First-principles data

Q: What does PBE give for Hf1 O4 W1 (space group P2_1, no. 4) (-1.5% biaxial strain in the (001) plane)?
A: The longest Hf bond length in the first coordination shell is 2.285 angstrom and the (001) out-of-plane strain is 2.070 %.

Q: What does r²SCAN+rVV10 give for MnB2 (space group P6/mmm) (+3% biaxial strain in the (0001) plane)?
A: The electronic density of states near the Fermi level (within about 0.4 eV) is 0.130 states/eV per atom, the maximum local spin moment is 3.142 μ_B, the total energy per atom referenced to zero strain is 26.74 meV atom⁻¹ and the mean biaxial stress (tension positive) is 17.29 GPa.
Measurements on unstrained MnB2 (P6/mmm) find an ordered moment of 2.6 μB (powder, for Mn, neutron diffraction).

Task: estimate the PBEsol result for Al1 Ga3 O6 (space group Cm, no. 8) (-3% biaxial strain in the (001) plane).
Answer: volume 10 Å³ per atom

Task: estimate the LDA result for Al2 As1 P1 (space group R3m, no. 160).
Answer: lowest optical-branch frequency at the BZ center (negative for an imaginary mode) 89.14 1/cm

Q: What does rigid-ion Morse (force field) give for Ge1 O8 Si1 Zr2 (space group I-4, no. 82) (+3% biaxial strain in the (110) plane)?
A: The total energy per atom referenced to zero strain is 23.49 meV atom⁻¹ and the mean biaxial stress (tension positive) is 11.53 GPa.

Q: What does PBE+D4 give for P (space group Cmce) (+2.4% biaxial strain in the (010) plane)?
A: The lowest optical-branch frequency at the BZ center (negative for an imaginary mode) is 107.5 1/cm.

Task: estimate the LAK result for O8 Pb2 Te1 W1 (space group I-4, no. 82) (on the lattice of Ba2WTeO8).
Answer: effective mass of electrons 1.25 m0

Task: estimate the PBE result for In4 S3 Se3 (space group R32, no. 155).
Answer: a 6.836 angstrom, cell parameter along the c axis 18.40 angstrom, theoretical density 5.301 g/cc, average nearest-neighbor distance ⟨dNN⟩ 2.664 angstrom, shortest center-to-vertex distance in the Se coordination polyhedron 2.699 angstrom and longest Se bond length in the first coordination shell 2.855 angstrom

Q: What does EAM (force field) give for Co1 Cu1 (space group Cm, no. 8)?
A: The Voigt–Reuss–Hill shear modulus is 60.16 GPa, the isotropic Young's modulus in the Voigt–Reuss–Hill (VRH) scheme is 157.2 GPa, the VRH Poisson's ratio is 0.306, the aggregate compressional wave velocity VP is 4.931 km/s, the aggregate shear-wave velocity VS is 2.605 km/s and the ΘD (elastic) is 384.4 K.

Task: estimate the PET-MAD-S 1.6 (machine-learned potential) result for Br2 Cl1 Cs1 Pb1 (space group P4/mmm, no. 123).
Answer: volume 40 Å³ per atom

Q: What does PET-MAD-S 1.6+D3(BJ) (machine-learned potential) give for S2 Se1 Zn3 (space group P3m1, no. 156)?
A: The volume is 20 Å³ per atom.

Task: estimate the PBE result for Co3 Fe4 Pd1 (space group Cmmm, no. 65).
Answer: volume 12 Å³ per atom

Task: estimate the PBEsol result for Al2 B1 N4 Y1 (space group Cm, no. 8) (at 6 GPa).
Answer: a 10.90 angstrom, b 2.939 angstrom, cell parameter along the c axis 4.727 angstrom, theoretical density 4.611 g/cc and average nearest-neighbor distance ⟨dNN⟩ 1.792 angstrom

Task: estimate the PBEsol result for Ag3 Ni1 (space group P4/mmm, no. 123).
Answer: lowest optical-branch frequency at the BZ center (negative for an imaginary mode) 95.10 1/cm

Q: What does GW (G0W0@PBE) give for MoSeTe (space group R3m) (+4.5% shear strain between [1-100] and [11-20])?
A: The computed VBM–CBM gap is 0.8 eV.

Task: estimate the LDA result for C1 Ge4 (space group Imma, no. 74).
Answer: lowest optical-branch frequency at the BZ center (negative for an imaginary mode) -711.9 1/cm

Task: estimate the PBE result for cuprite (Cu2O).
Answer: hole effective mass mh* harmonically averaged over directions 0.343 m0
In the lab, Cu2O (Pn-3m) shows a hole mass of 0.56 m_e.

Q: What does HSE06@PBE give for Ga1 In1 O3 (space group Cm, no. 8) (-3% uniaxial strain along [010])?
A: The computed direct band gap is 2.872 eV.
Measurements on unstrained Ga1 In1 O3 (β-Ga2O3 type, C2/m) find a band gap of 3.3 eV (approximate).

Q: What does PET-OMAD-S (machine-learned potential) give for W6PtAl (space group Pm-3) (+0.5% biaxial strain in the (001) plane)?
A: The volume is 15 Å³ per atom.

Q: What does PBEsol give for theta-TaN (+0.5% biaxial strain in the (0001) plane)?
A: The lowest optical-branch frequency at the BZ center (negative for an imaginary mode) is 526.2 1/cm.

Q: What does RPBE give for O3 Re1 (space group P6_322, no. 182) (-3% biaxial strain in the (0001) plane)?
A: The computed VBM–CBM gap is 0.0 eV.
In the lab, unstrained O3 Re1 (Pm-3m) shows a band gap of 0 eV (a metal, no gap).

Task: estimate the MACE-MPA-0 (machine-learned potential) result for SrSnHf2O6 (space group Pmm2).
Answer: volume 14 Å³ per atom

Q: What does PBEsol give for Ag1 Na3 O1 (space group Pm-3m, no. 221) (-2.4% biaxial strain in the (001) plane, other dimensions held)?
A: The lowest optical-branch frequency at the BZ center (negative for an imaginary mode) is 91.81 1/cm.

Task: estimate the PBEsol result for Heusler TiCo2Sn (space group Fm-3m, no. 225).
Answer: electronic density of states near the Fermi level (within about 0.2 eV) 0.425 states/eV per atom, mean carrier speed at the Fermi energy 2.607 10⁵ m/s, spin polarisation near the Fermi level 28.90 %, Voigt–Reuss–Hill shear modulus 83.40 GPa, isotropic Young's modulus in the Voigt–Reuss–Hill (VRH) scheme 217.6 GPa and C11 263.8 GPa

Task: estimate the PBE result for trigonal Te (+1.2% uniaxial strain along [1-100]).
Answer: total energy per atom referenced to zero strain 0.237 meV atom⁻¹ and longitudinal stress in uniaxial tension (+) or compression (−) 0.199 GPa

Q: What does r2SCAN give for Ge1 Si3 W2 (space group P2/m, no. 10) (+2.25% shear strain between [001] and [010])?
A: The average nearest-neighbor distance ⟨dNN⟩ is 2.587 angstrom, the shortest center-to-vertex distance in the Ge coordination polyhedron is 2.637 angstrom and the longest Ge bond length in the first coordination shell is 2.726 angstrom.

Q: What does MACE-MPA-0 (machine-learned potential) give for LaY2ScO6 (space group P3m1)?
A: The C11 is 183.7 GPa, the C12 is 158.2 GPa, the C13 is 91.93 GPa, the C33 is 154.9 GPa and the C44 is 57.67 GPa.

Q: What does HSE06 give for WMo3Te8 (space group P-6m2)?
A: The computed VBM–CBM gap is 1.1 eV.

Task: estimate the r2SCAN result for Ag2 O2 Pd1 (space group Immm, no. 71).
Answer: computed VBM–CBM gap 0.2 eV

Task: estimate the EAM (force field) result for Co5 Pd1 (space group R32, no. 155) (remark: without LO-TO splitting).
Answer: highest Γ-point phonon frequency 298 1/cm

Task: estimate the PBEsol result for Ga-I (-2% uniaxial strain along [010]).
Answer: longest Ga bond length in the first coordination shell 2.796 angstrom and average transverse strain 0.631 %

Q: What does PET-OMat-S (machine-learned potential) give for Cu6SeS5 (space group P3m1) (remark: without LO-TO splitting)?
A: The highest Γ-point phonon frequency is 426 1/cm.